Calculated properties

We ran GGA-PBE on Cu2SiO4 (I41/amd) (+2.4% biaxial strain in the (001) plane) and found that its atomic volume is 11.2 Å³/atom.
We ran r²SCAN on trigonal Al1 As1 Ga1 Sb1 (P3m1, no. 156) (+0.5% [1-100] uniaxial strain) and found that its atomic volume is 26.0 Å³/atom.
We ran GGA-PBE on CoCu (R-3m) and found that its atomic volume is 11.4 Å³/atom.
We ran DFT-LDA on orthorhombic Nb₃Mo₃NiAl intermetallic (Pmm2, no. 25) and found that its atomic volume is 15.1 Å³/atom.
We ran PBE+D3(BJ) on monoclinic Na2 Sb2 Se3 Te1 (Pm, no. 6) (under biaxial strain of -3% in the (001) plane) and found that its atomic volume is 25.9 Å³/atom.
We ran rev-vdW-DF2 on trigonal Al3 B3 N4 Sb2 (P3m1, no. 156) and found that its atomic volume is 15.3 Å³/atom.
When PtPd2NiSi4 (Pm) (+1% uniaxial strain along [010]) is calculated with GGA-PBEsol, the atomic volume is 14.0 Å³/atom.
We ran rigid-ion Morse (force field) on tetragonal calcium titanium tin oxide Ca₂TiSnO₆ (P4/mmm, no. 123) and found that its atomic volume is 12.2 Å³/atom.
When DyFeGe (Pnma) is calculated with GGA-PBE, the atomic volume is 18.1 Å³/atom.
We ran GGA-PBE on cubic ordered Cs₀.₅Rb₀.₅Au (Fm-3m, no. 225) and found that its atomic volume is 39.7 Å³/atom.
When 1T-NiTe₂ (P-3m1, no. 164) is calculated with PBE+D3(BJ), the atomic volume is 21.7 Å³/atom. Measurements on NiTe2 (P-3m1) find a volume of 22.94 Å³/atom (diffraction).
We ran GGA-PBEsol on HfSiO4 (C2) and found that its atomic volume is 20.0 Å³/atom. In experiments on HfSiO4 (I41/amd), the volume is 10.73 Å³/atom (diffraction).
When In2GaAlO6 (R3) (+1.5% uniaxial strain along [11-20]) is calculated with MACE-MPA-0+D3(BJ) (machine-learned potential), the atomic volume is 10.8 Å³/atom.
We ran rSCAN on La2Au2GeSn (P3m1) and found that its atomic volume is 25.2 Å³/atom.
When PdAu (R-3m) (+2.4% biaxial strain in the (0001) plane) is calculated with GGA-PBE, the atomic volume is 17.1 Å³/atom.
We ran GGA-PBEsol on kesterite Cu₂ZnSnSe₄ (I-4, no. 82) (+1% [110] uniaxial strain) and found that its atomic volume is 22.8 Å³/atom. In the lab, unstrained Cu2ZnSnSe4 (I-42m) shows a volume of 22.93 Å³/atom (diffraction).
When trigonal indium gallium phosphide In₂GaP₃ (P3m1, no. 156) is calculated with GGA-PBEsol, the atomic volume is 23.6 Å³/atom.
When trigonal Al1 In7 P3 Sb5 (P3m1, no. 156) is calculated with GGA-PBEsol, the atomic volume is 30.0 Å³/atom.
We ran DFT-LDA on tetragonal lead calcium ruthenium oxide PbCaRu₂O₆ (I-42m, no. 121) and found that its atomic volume is 11.4 Å³/atom.
We ran GGA-PBEsol on the gallium nitride GaN and found that its atomic volume is 11.4 Å³/atom. In experiments on it, the volume is 11.52 Å³/atom (diffraction).
When monoclinic As3 Sb1 (Pm, no. 6) (at 2 gigapascals) is calculated with PET-OMAD-S+D3(BJ) (machine-learned potential), the atomic volume is 21.3 Å³/atom.
When orthorhombic Fe₃Co₂Ni intermetallic (Cmmm, no. 65) is calculated with EAM (force field) (remark: doubtful: it relaxed to a cell whose proportions differ from the given one's by over 8%), the atomic volume is 11.4 Å³/atom.
When cubic perovskite PbSnO₃ (at 5 gigapascals) is calculated with GGA-PBE, the atomic volume is 13.8 Å³/atom. Experimentally, PbSnO3 (Fd-3m) at ambient pressure has a volume of 15.39 Å³/atom (diffraction).
We ran DFT-LDA on Ge and found that its atomic volume is 21.8 Å³/atom. Measurements on it find a volume of 22.64 Å³/atom (298 K, diffraction).